Computed values

formula & space group & functional & remark & result & expt. \\
\hline
cubic MnKCs₂F₆ & - & LAK & - & unit cell dimension a 9.012 Å & a = 9.067 Å (single crystal, single-crystal X-ray diffraction) \\
B1 TiC & - & hybrid DFT (HSE06) & - & unit cell dimension a 4.303 Å & a = 4.32 Å \\
C11b CuHf₂ & - & r2SCAN-L & - & unit cell dimension a 3.169 Å; lattice parameter c 11.165 Å & a = 3.164, c = 11.153 Å (C11b) \\
Bi₂PbS₄ & Pnma & optB88-vdW & - & unit cell dimension a 11.842 Å; unit-cell edge length b 4.114 Å; lattice parameter c 14.677 Å & a = 11.742, b = 4.081, c = 14.522 Å (diffraction, on the paper's own axes) \\
CrBr₃ & R-3 & MS2 & - & unit cell dimension a 6.382 Å; lattice parameter c 19.718 Å & a = 6.26 Å (hR8) \\
gamma-CuCl & - & r2SCAN-L & - & unit cell dimension a 5.372 Å & a = 5.41 Å (zincblende (B3), 298 K) \\
B1 GdAs & - & DFT (r2SCAN) & - & unit cell dimension a 5.898 Å & a = 5.854 Å \\
TiCu₃LiS₄ & P-43m & DFT (PBE) & - & unit cell dimension a 5.515 Å & a = 5.506 Å (single crystal, 293 K, single-crystal X-ray diffraction) \\
α-AgGaO2 & R-3m & r2SCAN+rVV10 & - & unit cell dimension a 2.971 Å; lattice parameter c 18.587 Å & a = 2.989, c = 18.523 Å (3-layer polytype, powder XRD) \\
SnAu₂K₂S₄ & P-1 & MS2 & - & unit cell dimension a 7.368 Å; unit-cell edge length b 8.304 Å; lattice parameter c 9.070 Å; interaxial angle alpha 72.58 deg; unit cell parameter beta 83.36 deg; lattice angle γ 69.19 deg & - \\
wurtzite MgTe & P63mc & BLYP & - & unit cell dimension a 4.658 Å; lattice parameter c 7.605 Å & a = 4.529, c = 7.345 Å (wurtzite) \\
1T-PtS2 & P-3m1 & revTPSS & it relaxed far from the starting structure & unit cell dimension a 3.535 Å; lattice parameter c 6.997 Å & a = 3.54, c = 5.02 Å (CdI2 type (C6)) \\
HgBa₂S₅ & Pnma & DFT (PBEsol) & - & unit cell dimension a 12.059 Å; unit-cell edge length b 8.551 Å; lattice parameter c 8.285 Å & a = 12.19, b = 8.677, c = 8.371 Å (293 K, diffraction, on the paper's own axes) \\
A15 Mo₃Si & Pm-3n & r2SCAN+D4 & - & unit cell dimension a 4.873 Å & a = 4.89 Å (cubic) \\
La3S4 & I-43d & r2SCAN+D4 & - & unit cell dimension a 8.726 Å & a = 8.748 Å (Th3P4 type) \\
Rh₂Sm & Fd-3m & B3LYP & - & unit cell dimension a 7.647 Å & a = 7.505 Å (diffraction) \\